Calculations on FeGa2Te4 (space group P-42m) with MACE-MPA-0 (machine-learned potential) yield a Voigt–Reuss–Hill shear modulus of 17.83 GPa, a Young's modulus (Voigt–Reuss–Hill average) of 45.53 GPa, a C11 of 49.90 GPa, a C12 of 26.22 GPa, a C13 of 27.00 GPa and a C33 of 45.73 GPa.
Calculations on hexagonal molybdenum rhenium telluride MoReTe4 (space group P-6m2, No. 187) (at 4.5 GPa) with DFT-LDA yield a total magnetic moment per atom of 0.00 Bohr magnetons per atom.
As measured, Fe3Si (Fm-3m) has a Debye temperature of 501 K (from elastic constants at 0 K). Calculations on cubic Fe3Si (triiron silicide) (space group Pm-3n, No. 223) with SevenNet-l3i5 (machine-learned potential) yield a polycrystalline longitudinal sound velocity of 6.157 km s⁻¹, a polycrystalline transverse sound velocity of 3.059 km s⁻¹ and a Debye temperature Θ_D from the average sound velocity of 454.9 K.
With DFT (PBEsol), we obtain for HfTi2SnS8 (space group C2/m) a calculated band gap of 0.00 eV.
With rev-vdW-DF2, we obtain for trigonal CoI2 (cobalt diiodide) (space group P-3m1, No. 164) (at 2 GPa) a volume of 25.1 Å3/atom.
Calculations on orthorhombic InGaNSb (space group Pmc21, No. 26) (+2% strain applied along the [001] axis) with PET-OMAD-S (machine-learned potential) yield a strain energy E_s of 3.003 meV per atom and a σ (uniaxial, tension positive) of 2.354 GPa.
With DFT (PBE), we obtain for cubic tin zirconium oxide SnZrO3 (space group Pm-3m, No. 221) a C44 of 60.22 GPa, a ν_H of 0.293, a polycrystalline longitudinal sound velocity of 6.632 km s⁻¹, a polycrystalline transverse sound velocity of 3.586 km s⁻¹ and a Debye temperature Θ_D from the average sound velocity of 486.7 K.
Calculations on monoclinic scandium gallium oxide ScGaO3 (space group C2/m, No. 12) with MACE-MPA-0 (machine-learned potential) yield a min. optical phonon freq. at Γ (imag. as negative) of 95.40 1/cm.
Calculations on monoclinic ordered Ge0.25Si0.75 (space group P2/m, No. 10) (uniaxially strained by +1% along [100], zero transverse strain) with PET-OMAD-S (machine-learned potential) yield a min. optical phonon freq. at Γ (imag. as negative) of 71.23 1/cm.
With DFT (PBE), we obtain for γ′-NbCo3 an electronic density of states near the Fermi level (within about 0.2 eV) of 1.022 states/eV per atom, a mean magnitude of the group velocity on the Fermi surface of 2.560 10⁵ m/s, a Voigt–Reuss–Hill shear modulus of 130.1 GPa, a Young's modulus (Voigt–Reuss–Hill average) of 329.7 GPa, a C11 of 362.2 GPa and a C12 of 173.3 GPa.
Measurements on unstrained Co (P63/mmc) find a volume of 11.08 Å³/atom (diffraction). With PET-OMat-S (machine-learned potential), we obtain for hcp cobalt metal (+0.8% isotropic strain within the (0001) plane) a volume of 10.9 Å3/atom.
With PET-MAD-S 1.6 (machine-learned potential), we obtain for hexagonal Ti4ZnGeC2 (space group P-6m2, No. 187) (remark: without LO-TO splitting) an ω_max(Γ) of 638 1/cm.